cotunnite (Cl₂Pb) was studied in SCAN, where its formation energy per atom equals -1.33 eV per atom. When it is measured, the formation enthalpy is -359.6 kJ/mol (Cl2Pb structure). Within DFT-LDA, FeB-type HfSi in Pnma is found to have a formation energy per atom of -0.91 eV per atom. In the lab, it shows a formation enthalpy of -142 kJ/mol (298 K). Within DFT-LDA, B2 CoTi is found to have a formation energy per atom of -0.44 eV per atom. Experiment gives it a formation enthalpy of -0.428 eV/atom (298 K, direct synthesis calorimetry). rhombohedral BiI3 in R-3 was studied in PBE0, where its formation energy per atom equals -0.53 eV per atom. Experimentally, BiI3 (R-3) has a formation enthalpy of -36 kcal/mol, or -0.39 eV/atom (AsI3 type, 298 K). Within optB88-vdW, rhodochrosite (MnCO3) in R-3c is found to have a formation energy per atom of -1.59 eV per atom. When MnCO3 (R-3c) is measured, the formation enthalpy is -894.1 kJ/mol (hexagonal). Within DFT-LDA, antifluorite Be₂C is found to have a formation energy per atom of -0.30 eV per atom. As measured, Be2C (Fm-3m) has a formation enthalpy of -27.96 kcal/mol (298.15 K). Within LAK, orthorhombic O₅PRbTi in Pna2₁, No. 33 is found to have a formation energy per atom of -2.88 eV per atom. Within optB86b-vdW, orthorhombic AgNbO₃ in Pbcm, No. 57 is found to have a formation energy per atom of -2.00 eV per atom. Within revTPSS, alpha-ZrSi in Pnma is found to have a formation energy per atom of -1.08 eV per atom. Experimentally, ZrSi (Pnma) has a formation enthalpy of -35.3 kcal/mol (B27, 298 K). CoB in Pnma was studied in rVV10, where its formation energy per atom equals -0.33 eV per atom. InF3 in R-3c was studied in r2SCAN+D4, where its formation energy per atom equals -2.82 eV per atom. When it is measured, the formation enthalpy is -1189 kJ/mol, or -3.081 eV/atom. A-type O₃Pr₂ was studied in optB88-vdW, where its formation energy per atom equals -3.57 eV per atom. Measurements on O3Pr2 (P-3m1) find a formation enthalpy of -432.5 kcal/mol (hexagonal, 298 K). Within rVV10, Ba2SmInSe5 in Cmc21 is found to have a formation energy per atom of -1.65 eV per atom. Within r²SCAN, beta-GeS2 in P21/c is found to have a formation energy per atom of -0.40 eV per atom. In experiments on it, the formation enthalpy is -125 kJ/mol, or -0.431 eV per atom (at 298 K, by fluorine bomb calorimetry). 2H-MoSe₂ in P6₃/mmc, No. 194 was studied in GGA-PBE, where its formation energy per atom equals -0.68 eV per atom. Measurements on it find a formation enthalpy of -234.4 kJ/mol (298 K, fluorine combustion calorimetry). klockmannite CuSe in P63/mmc was studied in optB88-vdW, where its formation energy per atom equals -0.13 eV per atom. Measurements on CuSe (P63/mmc) find a formation enthalpy of -40 kJ/mol (hexagonal). Within GGA-PBE, monoclinic CaCuO₇P₂ in P2₁/c, No. 14 is found to have a formation energy per atom of -2.17 eV per atom. hexagonal B₂Nd₃Ni₁₃ in P6/mmm, No. 191 was studied in r2SCAN0, where its formation energy per atom equals -0.30 eV per atom. RuGa2 in Fddd was studied in PET-MAD (a learned potential that was trained on r2SCAN), at its own relaxed structure and not DFT's, where its formation energy per atom equals -0.45 eV per atom. Experiment gives it a formation enthalpy of -123 kJ/mol, or -0.4249 eV/atom (powder, high-temperature direct synthesis calorimetry). Within revPBE+D3, Yb2Ni12P7 in P-6 is found to have a formation energy per atom of -0.87 eV per atom. monoclinic BBr₃O₇Pb₇ in C2/c, No. 15 was studied in r²SCAN, where its formation energy per atom equals -1.46 eV per atom. RhGa3 in P42/mnm was studied in PET-OMat (a learned potential that was trained on PBE), at its own relaxed structure and not DFT's, where its formation energy per atom equals -0.41 eV per atom. When it is measured, the formation enthalpy is -179.6 kJ/mol, or -0.4654 eV/atom (powder, high-temperature direct synthesis calorimetry). Within revPBE, orthorhombic S₃Th₂ in Pnma, No. 62 is found to have a formation energy per atom of -1.88 eV per atom. When it is measured, the formation enthalpy is -258.6 kcal/mol (298 K, solution calorimetry). Within DFT-LDA, monoclinic HI₃O₉Sr in P2₁/c, No. 14 is found to have a formation energy per atom of -1.17 eV per atom. Within r²SCAN, half-Heusler HfNiSn is found to have a formation energy per atom of -0.69 eV per atom. Within MS2, orthorhombic BaHgS₂ in Pmc2₁, No. 26 is found to have a formation energy per atom of -1.30 eV per atom. Within DFT-LDA, Co2MnGe in Fm-3m is found to have a formation energy per atom of -0.20 eV per atom. Experiment gives Co2MnGe (Fm-3m) a formation enthalpy of -127 kJ/mol, or -0.328 eV per atom (give or take 0.031, at 298 K, by direct synthesis calorimetry). Within BEEF-vdW, orthorhombic BCMo₂ in Cmcm, No. 63 is found to have a formation energy per atom of -0.26 eV per atom. orthorhombic LaRh in Cmcm, No. 63 was studied in GGA-PBE, where its formation energy per atom equals -0.71 eV per atom. As measured, it has a formation enthalpy of -113 kJ/mol, or -0.584 eV/atom (298 K, high temperature calorimetry). C14 Laves phase Fe₂Ta was studied in HSE06+D3, where its formation energy per atom equals 0.00 eV per atom. Measurements on Fe2Ta (P63/mmc) find a formation enthalpy of -57.8 kJ/mol. L21 AlCo₂Ti was studied in GGA-PBE, where its formation energy per atom equals -0.62 eV per atom. As measured, it has a formation enthalpy of -0.57 eV/atom (powder, 298 K, high-temperature direct synthesis calorimetry). orthorhombic Ag2SO4 in Fddd was studied in PET-OMat (a learned potential that was trained on PBE), at its own relaxed structure and not DFT's, where its formation energy per atom equals -0.86 eV per atom. Experimentally, it has a formation enthalpy of -170.5 kcal/mol, or -1.0562 eV/atom (II, 298 K).